First-principles data

When Pt (Fm-3m) is measured, the bulk modulus is 278 GPa. GGA-PBE predicts that Pt (platinum) has a B_0 of 251 GPa. DFT-LDA predicts that Sn4C3Ge (P3m1) (+0.75% biaxial strain in the (11-20) plane) has an electronic density of states near the Fermi level (within about 0.2 eV) of 0.170 states/eV per atom, a ΔE vs. the undeformed cell of 1.455 meV atom⁻¹ and a half-trace of the in-plane stress tensor (compression negative) of 1.563 GPa. r²SCAN predicts that hexagonal MoN3Nb2 (P-6m2, no. 187) (ε_[1-100] = +1.5%, uniaxial) has a cell length a of 2.981 Å, a c-axis lattice parameter of 16.60 Å, a theoretical density of 8.504 g/cm³, a nearest-neighbor distance averaged over all atoms of 2.182 Å, a d_min(Nb–first shell) of 2.199 Å and a longest Nb bond length in the first coordination shell of 2.233 Å. rev-vdW-DF2 gives rhombohedral Br3Ni (R-3, no. 148) a maximum local spin moment of 0.653 Bohr magnetons. SevenNet-l3i5 (machine-learned potential) predicts that orthorhombic HgSO4 (mercury(II) sulfate) (Pmn2_1, no. 31) has a B_0 of 51 GPa. MACE-MPA-0 (machine-learned potential) predicts that Co2GeSi (Pmn21) has a V/N of 12.4 A^3/atom. As measured, CdSe2Zn (alloy, F-43m) has a band gap of 2.1 eV (experimental value quoted from Adachi's 2009 compilation). HSE06@PBE gives trigonal CdSe2Zn (P3m1, no. 156) a calculated lowest direct band-gap energy E_dir of 1.643 eV. Experimentally, CoNi (fcc, Fm-3m) has a shear modulus of 69.6 GPa and a Young's modulus of 183.4 GPa (tensile test). r2SCAN+rVV10 gives CoNi (Pm-3m) (remark: doubtful: the cell is unstable against strain in DFT) a G_VRH of 51.87 GPa, a Hill-averaged Young's modulus of 142.5 GPa, a C11 of 198.6 GPa, a C12 of 183.4 GPa, a C44 of 138.5 GPa and a Poisson's ratio (Voigt–Reuss–Hill average) of 0.374. GGA-PBE gives CaFe2S4 (Imma) (on the lattice of CaFe2Se4) an electronic density of states near the Fermi level (within about 0.4 eV) of 0.777 states/eV per atom and a maximum local spin moment of 2.583 Bohr magnetons. GGA-PBEsol gives monoclinic Ag2CuSn (P2_1/m, no. 11) (under biaxial strain of +3% in the (001) plane) (remark: doubtful) a ΔE vs. the undeformed cell of 6.684 meV atom⁻¹. GGA-PBEsol predicts that rhombohedral AgLiO6Ta2 (R3, no. 146) has a cell length a of 5.344 Å, a c-axis lattice parameter of 13.85 Å, a theoretical density of 8.326 g/cm³, a nearest-neighbor distance averaged over all atoms of 1.998 Å, a d_min(Ta–first shell) of 1.937 Å and a longest Ta bond length in the first coordination shell of 2.053 Å. DFT-LDA predicts that rhombohedral CdPbSSe (R3m, no. 160) has an effective mass of electrons of 0.21 m_0. PET-OMat-S (machine-learned potential) gives tetragonal Cu2HfSi4Zr (P4mm, no. 99) (under biaxial strain of +1% in the (001) plane) a V/N of 15.6 A^3/atom. GGA-PBE predicts that rhombohedral C5Ti4W (R-3m, no. 166) has a cell length a of 3.065 Å, a c-axis lattice parameter of 37.72 Å, a theoretical density of 7.068 g/cm³, a nearest-neighbor distance averaged over all atoms of 2.164 Å, a d_min(W–first shell) of 2.174 Å and a longest W bond length in the first coordination shell of 2.174 Å. rVV10 predicts that GeBi2Te4 (R-3m) (-3% biaxial strain in the (0001) plane, other dimensions held) has a wavenumber of the lowest-lying optical phonon at the Brillouin zone centre (negative if imaginary) of 32.73 cm^-1. GGA-PBEsol gives hexagonal Mn6ScSn6 (P6/mmm, no. 191) (magnetic moments reversed on every other (0001) plane) a calculated VBM–CBM gap of 0.00 eV.